Calculated properties

Within r2SCAN meta-GGA, Pt4HgCu5 (P4/mmm) is found to have a calculated band gap of 0.0 eV.
trigonal selenium (+1.5% [11-20]/[0001] shear strain) was studied in HSE06+D3, where its calculated band gap equals 2.1 eV. As measured, unstrained Se (P3121) has a band gap of 1.85 eV.
Within HSE06 hybrid DFT, LuBiC3N6 (R3) is found to have a calculated band gap of 3.9 eV.
LaCu2Ga2 (P4/nmm) was studied in HSE12, where its calculated band gap equals 0.0 eV.
CdHgS2 (Pna21) was studied in r2SCAN+SOC, where its calculated band gap equals 0.7 eV.
PdRu7Ge4 (P-3m1) was studied in HSE06 hybrid DFT, where its calculated band gap equals 0.0 eV.
Within r2SCAN0, ilmenite-type ZnSnO3 (R-3) is found to have a calculated band gap of 4.5 eV. Measurements on ZnSnO3 (R-3) find a band gap of 3.7 eV (powder, optical absorption).
Within HISS, HfTiSi (P4/nmm) is found to have a calculated band gap of 0.0 eV.
GaIn5As3Sb3 (Pmm2) (uniaxially strained by +3.6% along [100], zero transverse strain) was studied in DFT-LDA, where its calculated band gap equals 0.0 eV.
Pt3Ni4Cu (I4/mmm) (pressurized to 5 GPa) was studied in HSE06 hybrid DFT, where its calculated band gap equals 0.0 eV.
Cd6SSeTe4 (P-3m1) was studied in HSE06 hybrid DFT, where its calculated band gap equals 0.0 eV.
ZrIn6 (Fm-3m) was studied in MS2, where its calculated band gap equals 0.0 eV.